Calculated properties

Within HSE06+D3, orthorhombic HgCdSBr in No. 65 is found to have a mean atomic volume of 26.2 A^3/atom.
α-K2Hg3Sn2S8 was studied in HSE06+D3, where its mean atomic volume equals 26.1 A^3/atom. Experimentally, it has a volume of 27.20 Å³/atom (293 K, diffraction).